Simulation summary

| Crystal | Space group | Case | Theory | Remark | Result | observed |
|---|---|---|---|---|---|---|
| Ni7Au2 intermetallic | P-62m | - | EAM (force field) | - | elastic stiffness constant C44 6.87 GPa; Poisson's ratio νH in the Hill approximation 0.421; vL (polycrystal) 3.732 km s⁻¹; transverse wave speed cT in a polycrystalline solid 1.378 km s⁻¹; elastic-constant Debye temperature TD 200.3 K | - |
| rubidium sodium technetium oxide (RbNa2TcO4) | I-4 | - | PET-OMat-S (machine-learned potential) | - | elastic stiffness constant C44 17.61 GPa; Poisson's ratio νH in the Hill approximation 0.306; vL (polycrystal) 4.181 km s⁻¹; transverse wave speed cT in a polycrystalline solid 2.210 km s⁻¹; elastic-constant Debye temperature TD 282.7 K | - |
| ordered Cd0.5Zn0.5Se0.25Te0.75 | P-4m2 | - | Stillinger-Weber (force field) | - | elastic stiffness constant C44 28.41 GPa; Poisson's ratio νH in the Hill approximation 0.309; vL (polycrystal) 3.790 km s⁻¹; transverse wave speed cT in a polycrystalline solid 1.994 km s⁻¹; elastic-constant Debye temperature TD 214.7 K | - |
| chalcopyrite CuInTe2 | - | - | DFT-PBEsol | - | elastic stiffness constant C44 28.49 GPa; Poisson's ratio νH in the Hill approximation 0.320; vL (polycrystal) 3.597 km s⁻¹; transverse wave speed cT in a polycrystalline solid 1.852 km s⁻¹; elastic-constant Debye temperature TD 199.7 K | Poisson's ratio = 0.313, longitudinal speed of sound = 3.52 km/s (at room temperature, by ultrasonic pulse-echo, on a polycrystal), transverse speed of sound = 1.853 km/s (polycrystal, 295 K, ultrasonic pulse-echo), Debye temperature = 191 K (calorimetric, low-temperature heat capacity) |
| strontium indium sulfide (SrIn2S4) | I422 | - | PET-MAD-S 1.6 (machine-learned potential) | - | elastic stiffness constant C44 15.78 GPa; Poisson's ratio νH in the Hill approximation 0.267; vL (polycrystal) 3.865 km s⁻¹; transverse wave speed cT in a polycrystalline solid 2.179 km s⁻¹; elastic-constant Debye temperature TD 242.8 K | - |
| molybdenum iridium silicide (MoIr3Si5) | P3m1 | - | PET-OMat-S (machine-learned potential) | - | elastic stiffness constant C44 50.64 GPa; Poisson's ratio νH in the Hill approximation 0.372; vL (polycrystal) 5.323 km s⁻¹; transverse wave speed cT in a polycrystalline solid 2.404 km s⁻¹; elastic-constant Debye temperature TD 320.3 K | - |
| lead titanium tin oxide (Pb2TiSnO6) | Fm-3m | - | DFT-PBEsol | - | elastic stiffness constant C44 28.89 GPa; Poisson's ratio νH in the Hill approximation 0.379; vL (polycrystal) 5.204 km s⁻¹; transverse wave speed cT in a polycrystalline solid 2.299 km s⁻¹; elastic-constant Debye temperature TD 330.6 K | - |
| manganese arsenide (Mn3As) | Pm-3n | - | DFT-PBEsol | - | elastic stiffness constant C44 65.94 GPa; largest atomic spin magnetic moment 1.109 μB; Poisson's ratio νH in the Hill approximation 0.387; vL (polycrystal) 5.590 km s⁻¹; transverse wave speed cT in a polycrystalline solid 2.400 km s⁻¹; elastic-constant Debye temperature TD 360.5 K | - |
| Cu3Bi | I4/mmm | on the lattice of Ni3Bi | PET-OMat-S (machine-learned potential) | - | elastic stiffness constant C44 8.14 GPa; Poisson's ratio νH in the Hill approximation 0.448; vL (polycrystal) 4.008 km s⁻¹; transverse wave speed cT in a polycrystalline solid 1.235 km s⁻¹; elastic-constant Debye temperature TD 174.0 K | - |
| MnFe3 intermetallic | P63/mmc | - | PET-OMat-S (machine-learned potential) | - | elastic stiffness constant C44 125.1 GPa; Poisson's ratio νH in the Hill approximation 0.182; vL (polycrystal) 6.348 km s⁻¹; transverse wave speed cT in a polycrystalline solid 3.956 km s⁻¹; elastic-constant Debye temperature TD 598.3 K | - |
| Nb3Pd2 intermetallic | I4/mmm | - | PET-OMAD-S (machine-learned potential) | - | elastic stiffness constant C44 92.86 GPa; Poisson's ratio νH in the Hill approximation 0.354; vL (polycrystal) 5.253 km s⁻¹; transverse wave speed cT in a polycrystalline solid 2.494 km s⁻¹; elastic-constant Debye temperature TD 330.7 K | Nb0.6Pd0.4 (alloy, α-Mn type, I-43m): Debye temperature = 333 K |
| Co2In intermetallic | P63/mmc | - | PET-OMat-S (machine-learned potential) | doubtful: the cell is unstable against strain in DFT | elastic stiffness constant C44 12.39 GPa; Poisson's ratio νH in the Hill approximation 0.416; vL (polycrystal) 4.230 km s⁻¹; transverse wave speed cT in a polycrystalline solid 1.601 km s⁻¹; elastic-constant Debye temperature TD 223.7 K | - |
| nickel silicide (NiSi) | P4/mmm | - | CHGNet 0.3.0 (machine-learned potential) | - | elastic stiffness constant C44 47.82 GPa; Poisson's ratio νH in the Hill approximation 0.389; vL (polycrystal) 5.942 km s⁻¹; transverse wave speed cT in a polycrystalline solid 2.532 km s⁻¹; elastic-constant Debye temperature TD 381.5 K | NiSi (Pnma): Debye temperature = 497 K (single crystal, calorimetric, T^3 term of the low-temperature specific heat) |
| BaLiBi intermetallic | P63/mmc | - | MACE-MPA-0 (machine-learned potential) | - | elastic stiffness constant C44 21.55 GPa; Poisson's ratio νH in the Hill approximation 0.197; vL (polycrystal) 3.014 km s⁻¹; transverse wave speed cT in a polycrystalline solid 1.852 km s⁻¹; elastic-constant Debye temperature TD 189.0 K | - |
| Hf3VRh4 intermetallic | I4/mmm | - | DFT-r2SCAN | doubtful | elastic stiffness constant C44 67.27 GPa; Poisson's ratio νH in the Hill approximation 0.426; vL (polycrystal) 4.253 km s⁻¹; transverse wave speed cT in a polycrystalline solid 1.527 km s⁻¹; elastic-constant Debye temperature TD 202.9 K | - |
| WPd4 intermetallic | I4/m | - | EAM (force field) | - | elastic stiffness constant C44 58.90 GPa; Poisson's ratio νH in the Hill approximation 0.397; vL (polycrystal) 3.978 km s⁻¹; transverse wave speed cT in a polycrystalline solid 1.647 km s⁻¹; elastic-constant Debye temperature TD 222.2 K | - |